- Hf3ZrSe8 (space group Pmm2): HSE06@PBE calculated smallest direct gap 1.094 eV
- zincblende SiGe, pressurized to 2 GPa: GW (G0W0@PBEsol) calculated smallest direct gap 3.086 eV
- Zn<sub>2</sub>SSe (space group P-4m2), +2.4% uniaxial strain parallel to [001]: GW (G0W0@PBE) calculated smallest direct gap 2.351 eV
- B6As (space group R-3m): DFT-HSE06 calculated smallest direct gap 3.467 eV [experimental value: B6As (R-3m): smallest direct gap 3.46 eV (film, room-temperature spectroscopic ellipsometry)]
- B2AsSb (space group P-4m2), -1% biaxial strain in the (001) plane: GW (G0W0@PBE) calculated smallest direct gap 1.421 eV
- Cd<sub>3</sub>HgSe<sub>2</sub>Te<sub>2</sub> (space group Pmm2), -3% biaxial strain in (001), no Poisson relaxation: B3PW91 calculated smallest direct gap 1.412 eV
- K<sub>2</sub>AuF<sub>5</sub> (space group Cmcm): HSE06@PBE calculated smallest direct gap 2.799 eV
- Sn<sub>2</sub>GeSiO<sub>8</sub> (space group Cmmm), -1.2% uniaxial strain parallel to [001]: HSE06@PBE calculated smallest direct gap 3.358 eV
- Y<sub>2</sub>HfTiO<sub>7</sub> (space group Cm), -2% biaxial strain parallel to (010): HSE03 calculated smallest direct gap 5.705 eV
- Rb<sub>2</sub>SeBr<sub>6</sub> (space group Fm-3m), at the lattice parameters of K<sub>2</sub>SeBr<sub>6</sub>: DFT (LDA) calculated smallest direct gap 1.820 eV
- SnSb<sub>2</sub>S<sub>2</sub>Te<sub>2</sub> (space group R3m): DFT-HSE06 (remark: doubtful: the step to a band edge, which was taken from another method's bands, may not hold here) calculated smallest direct gap 0.302 eV
- 8H-SiC (space group P63mc): HSE06@PBE calculated smallest direct gap 3.907 eV [experimental value: SiC (cubic, F-43m): smallest direct gap 6.0 eV (300 K)]
- indium monotelluride (space group C2/m): HSE06@PBE calculated smallest direct gap 0.598 eV [experimental value: InTe (I4/mcm): band gap 0.22 eV (polycrystal, optical absorption)]
- InGaAl4N6 (space group Cm), +1.6% biaxial strain in the (100) plane, other dimensions held: HSE06@PBE calculated smallest direct gap 3.546 eV
- LaY<sub>3</sub>O<sub>6</sub> (space group Pm): PBE+U calculated smallest direct gap 3.991 eV
- tungsten trioxide (space group P4/nmm): DFT (LDA) calculated smallest direct gap 0.511 eV [experimental value: WO3 (P21/c): smallest direct gap 3.5 eV (direct optical gap, photoelectrochemical)]